FeCoIr2 [P4/mmm] by r2SCAN -> cell volume per atom 13 Å³ per atom
spinel Lu2MgS4 by r2SCAN -> cell volume per atom 23 Å³ per atom; vs lab value: volume = 23.44 Å³/atom (diffraction)
olivine-type Mg2SnS4 by r2SCANh -> cell volume per atom 22 Å³ per atom
KSnAs [P63mc] by HSE06 -> theoretical smallest direct band-gap energy E_g,dir 0.92 eV
Nowotny–Juza LiMgAs by HSEsol -> cell volume per atom 19 Å³ per atom
Mn6Fe3Se10 [P2] by r2SCAN -> cell volume per atom 25 Å³ per atom
K2NiF5 [P4/mmm] by r2SCAN -> theoretical smallest direct band-gap energy E_g,dir 1.15 eV
LaMnFeSi2 [I-4m2] by r2SCAN -> ΔE_f -0.5 eV atom⁻¹
scandium chromite [Pnma] by a study of an altermagnet's splitting in HSE06 (with r2SCAN's k-mesh correction) (remark: from a coarse k-mesh) -> mean altermagnetic spin-splitting energy calculated with the HSE06 hybrid functional 0.032 eV
BeWCl5 [C2/m] by r2SCAN+U+rVV10 -> mass density 3.44 g/cm3, formation energy ΔE_cp relative to the most competing phases 55 meV per atom
Ra2BaCl6 [P-3m1] by r2SCAN+rVV10 -> mass density 4.36 g/cm3, formation energy ΔE_cp relative to the most competing phases 17 meV per atom, atomization energy per atom 4.47 eV atom⁻¹
AgSc2AsTe2 [P-3m1] by r2SCAN -> cell volume per atom 25 Å³ per atom